formula  space group  system  lab value  method  remark  result
BaSr2CaO4  P4/mmm, no. 123  -  -  rigid-ion Morse (force field)  -  bulk modulus 74 GPa
Ca2IrRhN2  Pmmm, no. 47  -  -  DFT-r2SCAN  -  density of states within about 0.4 eV of the Fermi level 0.387 states/eV per atom
Cs2KCl3  P-3m1, no. 164  -  -  DFT-PBEsol  -  shear modulus (Hill average) 7.42 GPa; Young's modulus (Hill average) 19.21 GPa; elastic constant C11 24.19 GPa; elastic constant C12 9.11 GPa; elastic constant C13 12.83 GPa
RuLiZn2  P4/mmm, no. 123  -  -  MACE-MPA-0 (machine-learned potential)  -  elastic constant C44 90.53 GPa; Poisson's ratio (Hill average) 0.309; longitudinal speed of sound in a polycrystal 4.952 km/s; transverse speed of sound in a polycrystal 2.605 km/s; elastic Debye temperature 362.6 K
Cd2OS  P3m1, no. 156  P = 2 GPa  -  DFT-HSE06  -  volume 20.1 Å³/atom
Pd4InGaAl4  C2/m  -3% uniaxial strain along [001], other dimensions held  -  CHGNet 0.3.0 (machine-learned potential)  doubtful: it relaxed to a cell whose proportions differ from the given one's by over 8%; without LO-TO splitting  top optical phonon 258 cm-1
TiPdAu  I4mm  -1% biaxial strain in the (110) plane  -  DFT-PBEsol  -  lowest optical phonon at the zone centre (negative if imaginary) 133.5 cm⁻¹
SiSn  P63mc  +2% biaxial strain in the (0001) plane, other dimensions held  -  DFT-HSE06  -  calculated band gap 0.61 eV
Ca4Cl5F3  Pm, no. 6  -  -  PET-MAD-S 1.6 (machine-learned potential)  -  elastic Debye temperature 268.3 K
B4AsP3  Cm  -  -  MS-B86bl  doubtful  mean electron mass 0.31 m_e
Ca5OSe4  I-4m2, no. 119  -  -  optB86b-vdW  -  mean electron mass 0.34 m_e
Ba2Ir2CoRhB4  C222, no. 21  -  -  BEEF-vdW  -  energy of formation -0.42 eV/atom
TiTa3Zr2N6  R32  -  -  HSE03  -  density of states within about 0.4 eV of the Fermi level 0.332 states/eV per atom
MnFe2Pt3  P4/mmm, no. 123  -  -  DFT-PBEsol  not the ground state  elastic constant C44 95.64 GPa; largest spin moment on one atom 3.758 μB
Rb2YScS4  P2/m, no. 10  -  -  SevenNet-0 (machine-learned potential)  -  elastic Debye temperature 301.6 K
TiPtIn  P63/mmc, no. 194  -  -  TM  -  energy of formation -0.59 eV/atom
V2MoSi2  P4/mbm, no. 127  -  -  DFT-PBEsol  -  phonon-limited resistivity at 300 K 56.9 μΩ cm
SrMgZnGa2  I-4m2  +1.5% biaxial strain in the (110) plane, other dimensions held  -  HISS  -  calculated band gap 0.00 eV
Zn3Se2Te  Imm2, no. 44  ε_biax = +3% in the (001) plane, all other strains zero  -  LC-ωPBE  -  calculated band gap 6.35 eV
V4SnC2Se  P-6m2, no. 187  -  -  DFT-PBEsol  -  lowest optical phonon at the zone centre (negative if imaginary) 85.76 cm⁻¹; resistivity from phonons at 300 K (in the basal plane) 25.84 μΩ cm; resistivity from phonons at 300 K (along c) 66.38 μΩ cm; electron-phonon coupling constant λ 0.443; electrons' mean free path at 300 K 4.165 nm
Pt2Si  I4/mmm  +1.2% biaxial strain in the (100) plane  -  HSE12  -  calculated band gap 0.00 eV
SrSnP2O8  P-3  -  -  DFT-PBEsol  -  lowest optical phonon at the zone centre (negative if imaginary) 54.84 cm⁻¹; mean electronic relative permittivity 3.119; long-wavelength refractive index (mean over directions) 1.766; birefringence (extraordinary less ordinary index) 0.033
NaBeBi  P63/mmc, no. 194  -  -  DFT-PBEsol  -  hole mass (harmonic mean over directions) 0.153 m_e; shear modulus (Hill average) 22.31 GPa; Young's modulus (Hill average) 54.30 GPa; elastic constant C11 110.0 GPa; elastic constant C12 29.51 GPa
Mg2CoAg  P4/mmm, no. 123  -  -  PET-OMAD-S (machine-learned potential)  -  volume 15.4 Å³/atom
Cd3ZnSe4  R3m, no. 160  P = 3 GPa  -  PET-OMat-S+D3(BJ) (machine-learned potential)  -  lowest optical phonon at the zone centre (negative if imaginary) 20.51 cm⁻¹
PbSi6C2Ge5  R3m, no. 160  -  -  MACE-MPA-0 (machine-learned potential)  without LO-TO splitting  top optical phonon 619 cm-1
rock salt yttrium nitride  -  +1% (001) biaxial strain  unstrained YN (Fm-3m): volume 14.65 Å³/atom (diffraction)  DFT-PBEsol  -  volume 14.5 Å³/atom
RbAg3Se2  P-3m1, no. 164  -  -  DFT-PBEsol  -  long-wavelength refractive index (mean over directions) 2.373
KPd2H  Fd-3m, no. 227  -  -  DFT (LDA)  -  energy of formation -0.21 eV/atom
Ti4Cu  I4/m, no. 87  -  -  DFT-r2SCAN  -  density of states within about 0.2 eV of the Fermi level 1.446 states/eV per atom
NbVN2  P3m1  -  -  DFT-HSE06  -  lowest optical phonon at the zone centre (negative if imaginary) 125.8 cm⁻¹
Zn2PtAg  P4/mmm, no. 123  -  -  DFT (LDA)  -  density of states within about 0.2 eV of the Fermi level 0.290 states/eV per atom